DFT-PBEsol run on tetragonal Mo₃Ta₂ (I4/mmm, no. 139) finished: minimum optical phonon frequency ω_min at the Γ point (imaginary modes negative) = 92.74 1/cm, phonon-limited basal-plane resistivity at 300 K = 4.843 μΩ-cm, c-axis resistivity due to electron-phonon scattering at 300 K = 6.036 μΩ-cm, electron-phonon coupling constant λ = 0.303, electronic MFP λ_e (T = 300 K) = 16.73 nm; vs experiment: Mo0.6Ta0.4 (alloy, Im-3m): resistivity = 21.2 μΩ cm (273 K, dc four-probe)
r2SCAN0+SOC run on cubic Be₄S₃O (P4̄3m, no. 215) finished: computed band gap = 4.50 eV
rev-vdW-DF2 run on Ga2IClBr4 (P1) finished: volume per atom = 29.3 Å^3/atom
vdW-DF3-opt2 run on tetragonal GaInYSc (P4mm, no. 99) finished: density of states within about 0.2 eV of the Fermi energy = 0.556 states/eV per atom, Fermi velocity averaged over the Fermi surface = 3.686 10⁵ m/s
DFT-r2SCAN run on monoclinic VMg₂O₄ (C2/m, no. 12) finished: volume per atom = 11.4 Å^3/atom
DFT-PBEsol run on orthorhombic PdNb₃ (Cmmm, no. 65) finished: electron-phonon coupling constant λ = 0.591, electronic MFP λ_e (T = 300 K) = 4.960 nm
rVV10 run on trigonal thallium gallium telluride (TlGaTe₂) (P3m1, no. 156) finished: volume per atom = 34.9 Å^3/atom; vs experiment: TlGaTe2 (I4/mcm): volume = 30.48 Å³/atom (diffraction)
HSE03 run on orthorhombic IrTiSi₂ (Pmc2₁, no. 26) finished: density of states within about 0.2 eV of the Fermi energy = 0.467 states/eV per atom
GW (G0W0 from PBE) run on CsYHgBr6 (P312), at 2 GPa finished: computed band gap = 3.53 eV
B3LYP run on In3GaN4 (I-42m), +3% biaxial strain in the (001) plane finished: computed band gap = 1.10 eV
r2SCAN+SOC run on monoclinic GaInSSe₂ (Cc, no. 9) (remark: doubtful: it includes the strain energy of another functional's geometry) finished: mixing enthalpy with respect to Imm2 Ga₂SSe₂ and Imm2 In₂SSe₂ = -2.050 meV atom⁻¹
DFT-r2SCAN run on cubic Ni₄PdCr (F4̄3m, no. 216) (remark: not the ground state) finished: volume per atom = 12.1 Å^3/atom
optB88-vdW run on tetragonal RhZrHf₂ (P4/mmm, no. 123), [110] axis strained uniaxially by +0.8% finished: density of states within about 0.2 eV of the Fermi energy = 0.940 states/eV per atom, Fermi velocity averaged over the Fermi surface = 3.511 10⁵ m/s, E(ε) − E(0) = 0.511 meV atom⁻¹, uniaxial stress σ (positive in tension) = 1.010 GPa
DFT-r2SCAN run on orthorhombic HfZr₂C₃ (Immm, no. 71) finished: intrinsic resistivity at 300 K = 16.7 μΩ-cm
DFT-r2SCAN run on monoclinic Rb₄SiCN₄ (C2/m, no. 12) finished: theoretical density = 3.176 g/cc, average nearest-neighbor distance ⟨d_NN⟩ = 2.013 Å, unit-cell edge length a = 12.44 Å, lattice constant b = 6.095 Å, c-axis length = 6.089 Å, angle between the a and c axes of the conventional cell = 97.15 degrees
DFT-HSE06 run on HfTiRu2 (Fm-3m), +2.4% biaxial strain in the (001) plane finished: density of states within about 0.2 eV of the Fermi energy = 0.162 states/eV per atom, Fermi velocity averaged over the Fermi surface = 4.840 10⁵ m/s, E(ε) − E(0) = 26.38 meV atom⁻¹, direction-averaged in-plane stress σ_ip (positive for tension) = 10.99 GPa